Q: What does PBEsol give for Y5Ge2O12 [C2/m]?
A: The θ<sub>D</sub>^el is 522.4 K.

Task: estimate the PBEsol+D3(BJ) result for B3N2As [I-4m2].
Answer: calculated band-gap energy 0.72 eV

Q: What does PET-OMat-S (machine-learned potential) give for alpha-SnS [Pnma] (-1.2% biaxial strain in the (010) plane) (remark: without LO-TO splitting)?
A: The top zone-centre optical mode is 276 cm-1.

Task: estimate the SOGGA result for ordered ScTe<sub>0.5</sub>Se<sub>1.5</sub> [P1] (remark: without LO-TO splitting).
Answer: top zone-centre optical mode 284 cm-1

Task: estimate the SevenNet-0+D3(BJ) (machine-learned potential) result for Zn<sub>6</sub>Se<sub>2</sub>TeS<sub>3</sub> [P1].
Answer: formation energy from the elements -0.70 eV per atom

Task: estimate the r²SCAN result for the silver cadmium gallium telluride AgCd<sub>2</sub>GaTe<sub>4</sub> [I-42m].
Answer: calculated band-gap energy 0.94 eV

Q: What does MS-PBEl give for B3AlP2Sb2 [P3m1]?
A: The density of states N(E) averaged over approximately E<sub>F</sub> ± 0.2 eV is 0.183 states/eV per atom.

Q: What does r²SCAN give for ordered Ba<sub>0.75</sub>Ca<sub>0.25</sub>S [Cmmm]?
A: The formation energy from the elements is -2.40 eV per atom.

Q: What does PBEsol give for the lithium silver bismuth bromide Li<sub>2</sub>AgBiBr<sub>6</sub> [R3]?
A: The K<sub>0</sub> is 26 GPa.

Task: estimate the PBEsol result for lithium rubidium sulphate [F-43m].
Answer: Poisson's ratio (Hill) 0.345, longitudinal wave velocity of the polycrystalline aggregate 4.717 km/s, aggregate shear-wave velocity V<sub>S</sub> 2.293 km/s and θ<sub>D</sub>^el 302.0 K

Task: estimate the r²SCAN result for hexagonal gadolinium(III) oxide [P-3m1] (+2.25% shear strain between [1-100] and [0001]) (remark: without LO-TO splitting).
Answer: top zone-centre optical mode 479 cm-1
Measurements on unstrained Gd2O3 (Ia-3) find a highest zone-centre phonon of 569 cm⁻¹ (powder, Raman).

Task: estimate the PBEsol result for intermetallic Mn<sub>4</sub>Fe<sub>2</sub>AlPb [I4/mmm].
Answer: electron spin polarization in an energy window around E<sub>F</sub> 4.67 %, shear modulus (VRH average) 72.31 GPa, Hill Young's modulus E<sub>H</sub> 186.1 GPa, highest zone-center phonon frequency of the computed cell 350.8 cm-1, largest atomic spin magnetic moment 2.205 μ_B and enthalpy of mixing ΔH<sub>mix</sub> from the P4/mmm end members Mn<sub>2</sub>FePb and Mn<sub>2</sub>FeAl 64.04 meV per atom

Q: What does rSCAN give for Mg3CdTe2S2 [Cmm2]?
A: The calculated band-gap energy is 1.81 eV.

Q: What does SCAN give for Ti<sub>4</sub>C<sub>2</sub>SbP [P-6m2]?
A: The density of states N(E) averaged over approximately E<sub>F</sub> ± 0.2 eV is 0.474 states/eV per atom.

Q: What does LDA give for wurtzite gallium mononitride?
A: The average volume per atom is 11.2 A^3/atom.
In experiments on it, the volume is 11.52 Å³/atom (diffraction).

Task: estimate the r²SCAN result for the indium thallium aluminum antimonide In<sub>2</sub>TlAl<sub>2</sub>Sb<sub>5</sub> [Imm2].
Answer: crystallographic density D<sub>x</sub> 5.497 g/cm³, mean NN distance 2.738 Å, cell length a 4.549 Å, b 22.73 Å, unit-cell edge length c 6.407 Å and mean Tl-site bond distance (CN = 4) 2.866 Å

Q: What does HSE12s give for delafossite CoPdO<sub>2</sub> [R-3m] (+1.5% uniaxial strain along [0001])?
A: The density of states N(E) averaged over approximately E<sub>F</sub> ± 0.2 eV is 0.073 states/eV per atom, the E<sub>strain</sub> is 4.356 meV per atom and the uniaxial stress σ (positive in tension) is 9.207 GPa.

Q: What does AM05 give for the lanthanum aluminum oxide La<sub>3</sub>AlO [Pm-3m] (on the lattice of La3SnO)?
A: The calculated band-gap energy is 0.00 eV.

Task: estimate the PBEsol result for NbPt2Al3 [P4/mmm].
Answer: average volume per atom 15.0 A^3/atom

Q: What does PBEsol give for Pt2Mo-type Ni<sub>2</sub>Mo?
A: The formation energy from the elements is -0.11 eV per atom.

Task: estimate the GW (G0W0 from r2SCAN) result for K₂NaYI₆ [R3, rhombohedral].
Answer: calculated band-gap energy 5.89 eV

Q: What does OFR2 give for ordered Mg<sub>0.5</sub>Cd<sub>0.25</sub>Zn<sub>0.25</sub>Se<sub>0.5</sub>S<sub>0.5</sub> [Amm2]?
A: The electron effective mass m* is 0.19 m_e.

Q: What does LDA give for Ti2CoAl3 [P4/mmm]?
A: The density of states N(E) averaged over approximately E<sub>F</sub> ± 0.2 eV is 0.788 states/eV per atom.

Task: estimate the PBEsol result for ordered Hg<sub>0.5</sub>Zn<sub>0.5</sub>GeBi<sub>2</sub> [I-4].
Answer: density of states N(E) averaged over approximately E<sub>F</sub> ± 0.2 eV 0.151 states/eV per atom